DFT results

Calculations on SrAc2S2H4 (I4/mmm) with SevenNet-0 (machine-learned potential) (remark: without LO-TO splitting) yield a highest phonon wavenumber at q = 0 (without LO–TO splitting) of 972 cm⁻¹.

With MS2, we obtain for Sr2GaSi (Amm2, orthorhombic) a formation energy per atom of -0.43 eV atom⁻¹.

With PET-MAD-S 1.6 (machine-learned potential), we obtain for cubic titanium trialuminide a V/N of 15.5 A^3/atom.

With DFT (LDA), we obtain for HfTa2AlC4 (Pmmm, orthorhombic) (remark: doubtful: it includes the strain energy of another functional's geometry) a formation energy per atom of -0.51 eV atom⁻¹.

With hybrid DFT (HSE06), we obtain for ReB2-type ruthenium diboride (-1% axial strain in the [0001] direction) a V/N of 8.7 A^3/atom. In the lab, unstrained RuB2 (Pmmn) shows a volume of 8.97 Å³/atom (diffraction).

Calculations on ordered Y2Hf0.5Zr0.5N3 (C2/m, monoclinic) (biaxially strained by -3.6% in the (001) plane) with DFT-PBEsol yield a wavenumber of the lowest-lying optical phonon at the Brillouin zone centre (negative if imaginary) of 136.4 cm⁻¹.

With DFT (LDA), we obtain for Rh2Ni3 (I4/mmm, tetragonal) a total magnetic moment per atom of 0.30 μ_B/atom.

With DFT (LDA), we obtain for Zr6Sn2O (P-3m1, trigonal) (remark: doubtful: it includes the strain energy of another functional's geometry) a formation energy per atom of -1.05 eV atom⁻¹.

Calculations on Hf2TiZr6Ag3 (Cmmm, orthorhombic) with DFT-PBEsol yield a longitudinal acoustic velocity (polycrystalline average) of 4.473 km s⁻¹, a transverse sound velocity v_t of the polycrystalline aggregate of 2.317 km s⁻¹ and a Debye characteristic temperature from elastic data of 283.5 K.

Calculations on MoSi5C6 (P3m1, trigonal) with r2SCAN+D3(BJ) yield a formation energy per atom of -0.16 eV atom⁻¹.

With MACE-MPA-0 (machine-learned potential), we obtain for ordered Mg0.25Hg0.75S (P3m1, trigonal) ([1-100], [0001] shear strain component = +2.25%) an E_strained − E_unstrained of 0.495 meV/atom and a shear stress σ_s of 0.271 GPa.

With DFT-PBEsol, we obtain for K2AlH5 (P4/mmm, tetragonal) a formation energy per atom of -0.26 eV atom⁻¹.

With DFT (LDA), we obtain for ordered In0.5Ga0.125Al0.375As (I-4m2, tetragonal) (remark: doubtful: it includes the strain energy of another functional's geometry) a formation energy per atom of -0.30 eV atom⁻¹.

Calculations on NbSi4C5 (I-4, tetragonal) with hybrid DFT (HSE06) yield a calculated band gap of 0.00 eV.

Calculations on Mg3Zn3S2Se4 (Cm) (+2% uniaxial strain along [010]) with hybrid DFT (HSE06) (remark: without LO-TO splitting) yield a highest phonon wavenumber at q = 0 (without LO–TO splitting) of 341 cm⁻¹.

With DFT-PBEsol, we obtain for CoIrGe2 (Pmn21, orthorhombic) (+1% axial strain in the [010] direction) a wavenumber of the lowest-lying optical phonon at the Brillouin zone centre (negative if imaginary) of 80.53 cm⁻¹.

With optPBE-vdW, we obtain for HfLiNi (I4mm, tetragonal) a formation energy per atom of -0.10 eV atom⁻¹.

With DFT (r2SCAN), we obtain for BaCaZnBi2 (Cmc21, orthorhombic) (biaxially strained by +0.5% in the (001) plane) a calculated minimum direct band gap of 0.413 eV.

With hybrid DFT (HSE06), we obtain for RhCuGa2 (I-4m2) a V/N of 13.6 A^3/atom.

Calculations on ordered Mg0.4Cd0.2Zn0.4Se (I-4m2, tetragonal) with hybrid DFT (HSE06) yield a calculated band gap of 2.55 eV.

With PET-OMAD-S (machine-learned potential), we obtain for ZrSnTe (P4/nmm, tetragonal) a B_0 of 88 GPa.

With DFT (r2SCAN), we obtain for BaCa3Ir2Ag2N2 (Fmmm) an average distance between Ca and its 2 nearest neighbours of 2.576 Å.

Calculations on SrNiGe3 (I4mm, tetragonal) with DFT-PBEsol yield a stiffness matrix element C33 of 142.6 GPa, a stiffness matrix element C44 of 51.22 GPa, a Drude ħω_p (rms average over x, y and z) of 4.842 eV, an unscreened plasma energy in the basal plane of 5.196 eV, a c-axis unscreened plasma energy of 4.042 eV and a direction-averaged ρλ of 15.62 10⁻¹⁶ Ω m².

Calculations on Sc3BiSbTe (C2/c, monoclinic) with PET-OMat-S (machine-learned potential) yield a transverse sound velocity v_t of the polycrystalline aggregate of 2.189 km s⁻¹ and a Debye characteristic temperature from elastic data of 244.5 K.